Computed values

Calculations on indium gallium sulfide (InGaS₂) (P6̄m2, no. 187) (P = 1.5 GPa) with PBE+D3(BJ) (remark: doubtful) yield a static dielectric constant κ of 9.7.
Calculations on Ge₃Cl₈ (P2₁/c, no. 14) (uniaxially strained by -1.6% along [010]) with HSE06@PBE yield a calculated min. direct gap of 2.504 eV.
Calculations on hcp Ag (P63/mmc) with DFT-PBE yield an average DOS within approximately ±0.2 eV of the Fermi level of 0.288 states/eV per atom and a ⟨v_F⟩ of 12.96 10⁵ m/s.
Calculations on L12 Ga₃Sc with DFT (LDA) yield a B_0 of 91 GPa.
With r2SCAN+rVV10, we obtain for Si5C4Ge (R3m) (remark: doubtful: the cells may differ in a second way, such as a distortion that only some of them made, so their differences needn't come from the stated change) a V/N of 12.8 Å³ per atom.
With DFT (LDA), we obtain for TaNb2N3 (Cmcm) (Cmcm order with 44% unlike pairs) (remark: doubtful: it includes the strain energy of another functional's geometry) an enthalpy of formation of -1.53 eV/atom.
Calculations on Pt₂GeSi (P2₁/m, no. 11) ((010) in-plane biaxial strain of -1.5%) with DFT-PBEsol yield an average DOS within approximately ±0.2 eV of the Fermi level of 0.243 states/eV per atom, an E(ε) − E(0) of 5.073 meV atom⁻¹ and a direction-averaged in-plane stress σ_ip (positive for tension) of -3.169 GPa.
Calculations on palladium nickel germanide (Pd₅NiGe₃) (Amm2, no. 38) with revTPSS yield an average DOS within approximately ±0.2 eV of the Fermi level of 0.227 states/eV per atom.
Calculations on lanthanum ruthenium arsenide (LaRu₂As₂) (I4/mmm, no. 139) with DFT-PBE yield an average DOS within approximately ±0.2 eV of the Fermi level of 0.530 states/eV per atom, an isotropically averaged Drude plasma energy of 4.050 eV, an unscreened plasma energy in the basal plane of 3.163 eV, a c-axis Drude plasma frequency of 5.402 eV, a directionally averaged resistivity–mean free path product of 15.01 10⁻¹⁶ Ω m² and a resistivity–mean free path product in the basal plane of 23.50 10⁻¹⁶ Ω m².
Calculations on aluminum orthoniobate (I4̄m2, no. 119) with DFT-PBE (remark: doubtful: it includes the strain energy of another functional's geometry) yield an enthalpy of formation of -2.75 eV/atom.
Calculations on calcium lead tin oxide (CaPbSn₂O₆) (P4/mmm, no. 123) with DFT-PBE yield a G_VRH of 80.38 GPa, a VRH Young's modulus of 204.0 GPa, an elastic stiffness constant C11 of 275.6 GPa, an elastic stiffness constant C12 of 83.93 GPa and an elastic stiffness constant C13 of 82.47 GPa.
Experiment gives Mn (I-43m) a shear modulus of 80 GPa. Experiment gives Mn (α, complex cubic, I-43m) a Young's modulus of 200 GPa and a Poisson's ratio of 0.24. Calculations on elemental manganese (Fm3̄m, no. 225) with PET-OMat-S (machine-learned potential) yield a G_VRH of 60.38 GPa, a VRH Young's modulus of 142.9 GPa, an elastic stiffness constant C11 of 96.41 GPa, an elastic stiffness constant C12 of 64.60 GPa, an elastic stiffness constant C44 of 134.4 GPa and a ν (Hill average) of 0.183.
Measurements on SrTiO3 (Pm-3m) find a volume of 11.91 Å³/atom (diffraction). With MACE-MPA-0 (machine-learned potential), we obtain for strontium titanium trioxide (R3m, no. 160) a V/N of 12.4 Å³ per atom.
Calculations on SnTl₂GeCl₆ (Pm, no. 6) with DFT-r2SCAN yield an enthalpy of formation of -1.10 eV/atom.
Calculations on rock-salt titanium(IV) carbide (Fm3̄m, no. 225) with PBE+SOC yield an average DOS within approximately ±0.2 eV of the Fermi level of 0.149 states/eV per atom.
With MACE-MPA-0 (machine-learned potential), we obtain for Sn₂GeSi₂ (R3m, no. 160) an enthalpy of formation of 0.15 eV/atom.